compound, symmetry, case, experiment, theory, remark, result
MnSe2O6, P21/c, +1.5% uniaxial strain along [001], -, DFT-r2SCAN, doubtful, electron effective mass m* 1.19 m₀
GeSi2O6, #21, -0.8% (010) biaxial strain, -, PBEsol+D3(BJ), -, electron effective mass m* 0.59 m₀
SbTiO3, R3m, -, -, DFT-r2SCAN, -, net magnetization 0.20 μB/atom
Sn2GeSi, #25, -, -, DFT-PBEsol, without LO-TO splitting, ω_max(Γ) 341 1/cm
Rb6Ir3CoO12, #148, -, -, PBE+U, -, net magnetization 0.00 μB/atom
CaCdO2, #123, in the unit cell of CaCuO2, -, DFT-r2SCAN, -, "near-Fermi-level density of states (DOS, window half-width ≈ 0.2 eV) 0.115 states/eV per atom"
AuInO3, #15, -3% (010) biaxial strain, -, DFT-PBEsol, doubtful, harmonic mean of the directional hole effective masses 1.113 m₀
YAlN2, #115, -, -, PET-MAD-S 1.6 (machine-learned potential), -, atomic volume 14.0 Å3/atom
HfZrO4, Cmmm, +1% uniaxial strain along [001], -, WC, -, computed E_g^dir 3.548 eV
PdAl2Si2, #164, in the unit cell of PdAl2Ge2, -, DFT (LDA), -, "near-Fermi-level density of states (DOS, window half-width ≈ 0.2 eV) 0.347 states/eV per atom"
Mo2SeS3, -, "two-dimensional crystal, uniaxial strain of -1.2% parallel to the shortest primitive vector", -, GFN1-xTB (tight binding), -, electron effective mass m* 0.56 m₀
HfTiSi2, #26, +4.5% (001) biaxial strain, -, DFT (LDA), -, maximum distance from Hf to its first-shell neighbors 2.927 Å; strain perpendicular to the (001) plane -3.634 %
InScAl2N4, #111, -, -, PET-OMat-S (machine-learned potential), -, lowest q = 0 optical phonon frequency ν_opt (minus sign if imaginary) 174.7 1/cm
SiO2, Pna21, -0.8% uniaxial strain along [001], unstrained SiO2 (phase not stated): density = 2.65 g/cm³ (crystalline), DFT-PBEsol, -, a 5.098 Å; b 7.036 Å; lattice constant c 4.999 Å; ρ 2.226 g/cm³; average nearest-neighbor distance ⟨d_NN⟩ 1.619 Å; minimum first-shell coordination distance d_min of O 1.619 Å
Zn4Te3O, #8, -, -, MACE-MPA-0 (machine-learned potential), -, atomic volume 25.9 Å3/atom
WRe3O12, #25, -, -, rev-vdW-DF2, -, ρ 7.764 g/cm³; average nearest-neighbor distance ⟨d_NN⟩ 1.821 Å; a 3.772 Å; b 3.786 Å; lattice constant c 13.99 Å; average of the 5 shortest interatomic distances from the Re site 1.886 Å
Mn3Cu3ZnAl5, #99, -, -, DFT-PBEsol, -, computed bandgap energy 0.00 eV
MgMn6Sn6, #191, ↑↓↑↓ spin stacking of (10-11) planes, -, DFT-r2SCAN, doubtful: it includes the strain energy of another functional's geometry, energy difference ΔE with respect to the ferromagnetically initialised state 24.26 meV per Mn atom
In2AlP2As, #156, -1.5% (0001) biaxial strain, -, DFT-r2SCAN, -, electron effective mass m* 0.10 m₀
LiCu2P2, #139, -, volume = 14.43 Å³/atom (diffraction), PET-OMat-S (machine-learned potential), -, atomic volume 14.4 Å3/atom
3R-tungsten(IV) sulfide, -, at 0.5 GPa, WS2 (R3m) at ambient pressure: volume = 17.74 Å³/atom (diffraction), GFN1-xTB (tight binding), doubtful: it relaxed to a cell whose proportions differ from the given one's by over 8%, atomic volume 16.8 Å3/atom
Nb3V2N5, I4/mmm, -1.5% biaxial strain in the (001) plane, -, DFT-PBEsol, -, atomic volume 9.6 Å3/atom
WMoSiN, #25, +2% axial strain in the [010] direction, -, DFT-PBEsol, -, "near-Fermi-level density of states (DOS, window half-width ≈ 0.2 eV) 0.394 states/eV per atom; Fermi-surface average of v_F 3.867 10⁵ m/s; E_strain 3.594 meV atom⁻¹; stress along the uniaxial loading direction (positive for tension) 5.266 GPa"
BiSb (bismuth antimonide), #216, -, -, MS2, -, computed bandgap energy 0.00 eV
CdMnTe2, #164, -, -, PET-OMat-S (machine-learned potential), -, formation energy -0.18 eV/atom
GeBi2Te4, -, "two-dimensional crystal, uniaxial strain of +1% parallel to the shortest primitive vector", -, DFT-r2SCAN, -, average nearest-neighbor distance ⟨d_NN⟩ 3.019 Å; separation of the outermost nuclei along the surface normal 11.29 Å; minimum first-shell coordination distance d_min of Ge 2.833 Å; maximum distance from Ge to its first-shell neighbors 2.851 Å; in-plane strain perpendicular to the loading direction -0.245 %
W3MoO12, R-3, +2% biaxial strain in the (11-20) plane, -, PET-OMAD-S (machine-learned potential), -, atomic volume 13.9 Å3/atom
Au6CdZrSe6, #146, -, -, DFT-PBE, -, elastic stiffness c13 20.64 GPa; elastic stiffness c33 49.47 GPa; elastic stiffness c44 13.90 GPa; polycrystalline Poisson's ratio ν (Hill average) 0.323; aggregate compressional wave velocity V_P 2.020 km/s; polycrystalline shear wave velocity 1.032 km/s
Ge3Si, P3m1, -1.5% uniaxial strain along [0001], -, DFT (LDA), -, E_strain 2.817 meV atom⁻¹; stress along the uniaxial loading direction (positive for tension) -2.854 GPa
AlB7N8, #35, -0.5% axial strain in the [100] direction, -, HSE06@PBE, -, computed bandgap energy 5.36 eV
Cs2AgYCl6, #225, -, -, DFT-PBE, -, low-frequency dielectric constant 12.4
B2 WMo, -, -, -, SevenNet-l3i5 (machine-learned potential), without LO-TO splitting, ω_max(Γ) 109 1/cm